DFT results

Ba2IrZnO6 (Fm-3m), +2% biaxial strain in the (001) plane by GGA-PBEsol (remark: not the ground state) => volume per atom 13.2 Å^3/atom
rhombohedral Pb₂SeSn₂Te₃ (R3m), -1% (0001) biaxial strain by rev-vdW-DF2 => volume per atom 31.7 Å^3/atom
tetragonal Au₆GaHf (P4/mmm) by r²SCAN => volume per atom 17.9 Å^3/atom
tetragonal CuLiNaPS₄ (I4̄) by DFT-LDA => volume per atom 18.4 Å^3/atom
tetragonal HfIn₄Ta (P4/mmm) by r²SCAN => volume per atom 22.3 Å^3/atom
trilayer nickelate La438 by HSE => volume per atom 13.6 Å^3/atom [expt.: volume = 13.72 Å³/atom (diffraction)]
La2Ag2O5 (C2/m), at 4 GPa by PET-OMAD-S (machine-learned potential) => volume per atom 14.3 Å^3/atom
tetragonal magnesium orthosilicate (I4̄2d) by SevenNet-0 (machine-learned potential) => volume per atom 11.7 Å^3/atom [expt.: Mg2SiO4 (Pnma): volume = 10.34 Å³/atom (diffraction)]
TlCuHfSe3 (Cmcm) by PET-OMAD-S (machine-learned potential) => volume per atom 22.7 Å^3/atom
rhombohedral Ni₂O₆PbSn (R3) by optPBE-vdW => volume per atom 12.0 Å^3/atom
K2Li4PSb (Pmm2) by HSE => volume per atom 24.6 Å^3/atom
trigonal Pt₃SSe₂Te₃ (P3m1) by rev-vdW-DF2 => volume per atom 23.3 Å^3/atom